Simulation summary

We ran DFT (PBE) on WMo3 [C2/m, No. 12] (ordered, space group R-3m) and found that its cell volume per atom is 16 Å^3/atom. When Pt7Sb [Fm-3m, No. 225] is calculated with PET-OMat-S (machine-learned potential), the cell volume per atom is 16 Å^3/atom. When NiFe [R-3m, No. 166] (+1.5% isotropic strain within the (0001) plane) is calculated with DFT (PBEsol), the cell volume per atom is 11 Å^3/atom. In the lab, unstrained NiFe (P4/mmm) shows a volume of 11.49 Å³/atom (diffraction). We ran GFN1-xTB (tight binding) on BC8 Ge and found that its cell volume per atom is 23 Å^3/atom. As measured, Ge (Fd-3m) has a volume of 22.64 Å³/atom (298 K, diffraction). We ran PET-OMat-S (machine-learned potential) on CdZnS2 [R3m, No. 160] and found that its cell volume per atom is 23 Å^3/atom. We ran PET-MAD-S 1.6 (machine-learned potential) on Nb4CP3 [Pmmm, No. 47] (P = 5 GPa) and found that its cell volume per atom is 15 Å^3/atom. When NbMn2Al [Fm-3m] is calculated with DFT (PBEsol), the cell volume per atom is 13 Å^3/atom. When Hf2ZrS6 [R-3] (+1% biaxial strain in the (0001) plane) is calculated with PBE+D3(BJ), the cell volume per atom is 22 Å^3/atom.